Calculated properties

Crystal & Symmetry & System & Method & Remark & Result & measured \\
\hline
ordered CsNaSe0.5Te0.5 & P4mm & - & RS-DDH & - & calculated smallest direct gap 3.614 eV & - \\
CdZn2S2Te & P3m1 & - & HISS & - & calculated smallest direct gap 1.540 eV & - \\
ordered YSc0.5In0.5N2 & Cmmm & at 7.5 GPa & PBEsol & - & calculated smallest direct gap 0.707 eV & - \\
Ge3Se4O2 & P1 & -1.2% biaxial strain in the (010) plane & DD-r2SCANH & - & calculated smallest direct gap 2.789 eV & - \\
IrPS & P213 & +3.6% uniaxial strain along [001] & HSE03 & - & calculated smallest direct gap 2.875 eV; strain energy per atom 25.37 meV/atom; uniaxial stress σ (positive in tension) 14.59 GPa & - \\
BaCu2GeS4 & P3_121 & at 2 GPa & r2SCAN-L & - & calculated smallest direct gap 1.404 eV & BaCu2GeS4 (P3121) at ambient pressure: band gap = 2.47 eV (powder) \\
AlSiCN & P3m1 & - & rMGGAC & - & calculated smallest direct gap 5.255 eV & - \\
CsRbOsO2F4 & Cm & -3% biaxial strain in the (001) plane & B1WC & - & calculated smallest direct gap 2.892 eV & - \\
trigonal elemental selenium & P3_121 & -3% biaxial strain in the (10-10) plane, other dimensions held & r2SCAN+D4 & - & calculated smallest direct gap 1.551 eV & unstrained Se (P3221): smallest direct gap = 1.95 eV (at an unstated temperature) \\
ordered Cs0.5Rb0.5AlS2 & C2 & -3% uniaxial strain along [010] & N12-SX & - & calculated smallest direct gap 4.615 eV & - \\
RuSbTe & P2_1/c & on the lattice of RuAsTe & DD-RSH-CAM+SOC & - & calculated smallest direct gap 1.544 eV & unstrained RuSbTe (P21/c): band gap = 0.5 eV \\
RbPbTlBr6 & P312 & - & PBEsol+D3 & doubtful: it relaxed to a cell whose proportions differ from the given one's by over 8% & calculated smallest direct gap 1.371 eV & - \\